* half-Heusler HfCoSb (F-43m): r2SCAN, corrected for spin-orbit coupling formation energy -0.69 eV/atom
* Co2Al5 (P63/mmc): revPBE+D3 magnetic moment 0.00 μB/atom
* T′-Nd2CuO4 (I4/mmm): HSEsol (remark: 4f levels left out) calculated band gap 2.25 eV
* chalcopyrite LiGaTe2, on the r2SCAN+rVV10 structure: HSE06 calculated band gap 2.49 eV [experiment: band gap = 2.31 eV (chalcopyrite)]
* rutile-type MnF2: PBE calculated band gap 2.22 eV [experiment: band gap = 9.0 eV (rutile)]
* ferroelectric LiNbO3 (R3c): PBE0 calculated band gap 5.90 eV [experiment: optical gap = 3.85 eV (optical absorption)]
* OsGe2 (C2/m): PET-OMat (a learned potential that was trained on PBE), at its own relaxed structure and not DFT's formation energy -0.08 eV/atom
* NbIr (P4/mmm): rev-vdW-DF2 elastic constant C33 456 GPa, elastic constant C44 138 GPa, elastic constant C66 49.2 GPa
* K3NaSn3Se8 (P4/nbm): PBEsol formation energy -0.75 eV/atom
* C15 NbCr2 (Fd-3m): BLYP bulk modulus 209 GPa [experiment: bulk modulus = 229.4 GPa (experiment quoted from Chu et al. 1995)]
* A15-type V3Ge: SCAN lattice constant a 4.718 Å [experiment: a = 4.785 Å (diffraction)]
* eta-AuSn4 (Ccce): MACE-MPA-0 (a learned potential that was trained on PBE), at its own relaxed structure and not DFT's formation energy -0.08 eV/atom [experiment: AuSn4 (η, PtSn4 type, Aea2): formation enthalpy = -39.5 kJ/mol]